First-principles data

[SCAN] cotunnite-type CaH2, (010)-oriented surface, 5.3 Å film: theoretical smallest direct gap = 3.780 eV
[PBE0@PBE] ZnO, (10-10)-oriented surface, 5.7 Å film: theoretical smallest direct gap = 3.701 eV [measured: bulk ZnO (P63mc): band gap 3.4 eV (298 K)]
[non-SCC DFTB+LJ (tight binding)] BN [Fmm2], free-standing 2D crystal, 3 layers: theoretical smallest direct gap = 3.798 eV [measured: BN (hexagonal (h-BN), P63/mmc): smallest direct gap 6.45 eV (film, doped, 300 K, photocurrent excitation spectroscopy)]
[HSE06@PBE] HgMg4Te5 [I-4]: theoretical smallest direct gap = 2.421 eV
[HSE06@PBE] Li2HCl [R-3m], (10-10)-oriented surface, 6.7 Å film: theoretical smallest direct gap = 3.973 eV
[PBE0@PBE] K2S3 [Cmc21], (100)-oriented surface, 14.3 Å film: theoretical smallest direct gap = 3.163 eV
[LDA] ScB2N3 [C2/m], (100)-oriented surface, 10.6 Å film (remark: doubtful: the gap is so narrow that the bands may be crossed or inverted): theoretical smallest direct gap = 0.125 eV
[r²SCAN] Pb3SnO4 [Pmm2]: theoretical smallest direct gap = 2.504 eV
[HSE06@PBE] orthorhombic MgSiN2, (010)-oriented surface, 12.9 Å film: theoretical smallest direct gap = 4.549 eV [measured: MgSiN2 (Pna21): smallest direct gap 6.35 eV (film, optical transmittance)]
[GLLB-SC] wurtzite GaAs [P63mc], (11-20)-oriented surface, 10.0 Å film: theoretical smallest direct gap = 2.202 eV [measured: bulk GaAs (sphalerite, F-43m): band gap 1.43 eV (at Γ)]
[GGA-PBE] ScInAl2N4 [Imma]: theoretical smallest direct gap = 1.877 eV
[HSE06@PBE] BaCO3 [R3m], (11-20) surface, 5.4 Å film: theoretical smallest direct gap = 5.669 eV
[PBE0@PBE] CdZn2Te3 [P3m1], (11-20) surface, 8.7 Å film: theoretical smallest direct gap = 3.268 eV
[rVV10] PbSnS2 [Amm2] (remark: doubtful): theoretical smallest direct gap = 1.127 eV
[GGA-PBEsol] GaVC2 [R3m], (11-20)-oriented surface, 9.8 Å film: theoretical smallest direct gap = 0.720 eV
[PBE+D3(BJ)] 3R-MoS2 [R3m], sheet, 4 layers: theoretical smallest direct gap = 1.543 eV